LaYO3 (P3m1) by HSEsol -> calculated VBM–CBM gap 5.50 eV
GeSiO4 (Cmmm), biaxially strained by -2% in the (100) plane by DFT-PBEsol -> calculated VBM–CBM gap 3.58 eV
MgO2 (Pa-3) by HSE06@PBE -> calculated VBM–CBM gap 6.14 eV; vs expt.: MgO2 (Pa-3): optical gap = 4.41 eV (nanostructure, UV-Vis absorption)
ZrV5CN5 (P3m1) by DFT-PBEsol -> calculated VBM–CBM gap 0.00 eV
GeBi2Te4, 2D sheet by DFT-HSE06 -> calculated VBM–CBM gap 0.73 eV
CuTe2I (P21/c), +2.25% [001]/[010] shear strain by DFT-HSE06 -> calculated VBM–CBM gap 1.48 eV; vs expt.: unstrained CuTe2I (P21/c): optical gap = 1.2 eV (single crystal, 298 K, spectral reflectance)
M'-yttrium tantalate (P2/c), at a pressure of 2.5 GPa by PBE0@PBE -> calculated VBM–CBM gap 6.63 eV; vs expt.: YTaO4 (P2/c): optical gap = 5.1 eV (at an unstated temperature, from absorption and luminescence, on a powder)
ZrTi2N3 (P-3m1) by PW91 -> calculated VBM–CBM gap 0.00 eV
HfSnS4 (P-3m1), at the lattice parameters of HfSnSe4 by HSEsol -> calculated VBM–CBM gap 1.87 eV
NaCl-type cesium fluoride, biaxially strained by +1% in the (001) plane by PBEsol+D3 -> calculated VBM–CBM gap 5.35 eV; vs expt.: unstrained CsF (NaCl structure, Fm-3m): band gap = 9.8 eV
W2Se3Te, sheet, +1.5% uniaxial strain in its plane, at right angles to a shortest lattice vector by HSE06@PBE -> calculated VBM–CBM gap 2.00 eV
Tl2FBr (P4/mmm) by DFT-PBE -> calculated VBM–CBM gap 1.33 eV
titanium dioxide(B) (C2/m), +1.5% equibiaxial strain in (100), other strain components zero by GFN1-xTB (tight binding) -> calculated VBM–CBM gap 2.07 eV; vs expt.: TiO2 (TiO2 (B), C2/m): band gap = 3.0 eV (n-type)
Y6ScGaN8 (C2/m) by DFT-r2SCAN -> calculated VBM–CBM gap 0.74 eV
MoS2 (molybdenum disulfide), 2D sheet by PBE0@PBE -> calculated VBM–CBM gap 2.99 eV
MgGeN2 (P3m1), +1.6% biaxial strain in the (0001) plane by DFT-r2SCAN -> calculated VBM–CBM gap 0.42 eV; vs expt.: MgGeN2 (Pna21): band gap = 4.28 eV (film, optical transmittance)
PtSSe, 2D sheet by rSCAN -> calculated VBM–CBM gap 1.72 eV
Co4NiSi10 (I4/m), biaxially strained by -2.25% in the (001) plane by PW91 -> calculated VBM–CBM gap 0.00 eV
AlBSb2 (Pmma), at a pressure of 1.5 GPa by mBJ -> calculated VBM–CBM gap 0.00 eV
BP (boron phosphide), 2D sheet by RPBE -> calculated VBM–CBM gap 0.95 eV
Sn4SSeTe2 (P2/m), biaxially strained by -3% in the (001) plane by PBE0 (remark: doubtful: the step to a band edge, which was taken from another method's bands, may not hold here) -> calculated VBM–CBM gap 0.96 eV
beta-bismuth trifluoride, biaxially strained by +2% in the (001) plane by HSE06@PBE -> calculated VBM–CBM gap 6.64 eV
NaAg4Br5 (C2/m) by GFN1-xTB (tight binding) -> calculated VBM–CBM gap 2.12 eV
BaCaMg4P4 (P2/m) by GLLB-SC -> calculated VBM–CBM gap 2.59 eV
rutile tin dioxide, -1.5% strain applied along the [001] axis by PBE0@PBE -> calculated VBM–CBM gap 3.58 eV; vs expt.: unstrained SnO2 (rutile, P42/mnm): band gap = 3.5 eV
LuNaSSe (I41md) by r2SCAN+D3(BJ)-ATM -> calculated VBM–CBM gap 2.27 eV
Ge2As2Te5 (P-3m1), at 0.5 GPa by GW (G0W0 from PBE) (remark: doubtful: the step to a band edge, which was taken from another method's bands, may not hold here) -> calculated VBM–CBM gap 0.31 eV
SnCO4 (I-4), +1.2% biaxial strain in the (001) plane by PBE0@PBE -> calculated VBM–CBM gap 5.10 eV
LaLuAl2O6 (R3), +1% biaxial strain in the (0001) plane by AM05 -> calculated VBM–CBM gap 5.03 eV
Ru3SiGe4 (P3m1), -0.75% biaxial strain in the (0001) plane by DFT-PBEsol -> calculated VBM–CBM gap 0.00 eV
Re3O4 (R-3m) by DFT-PBEsol -> calculated VBM–CBM gap 0.00 eV
alpha-beryllium oxide, +3.38% [0001]/[11-20] shear strain by GW (G0W0 from PBE) -> calculated VBM–CBM gap 10.26 eV; vs expt.: unstrained BeO (P63mc): band gap = 10.6 eV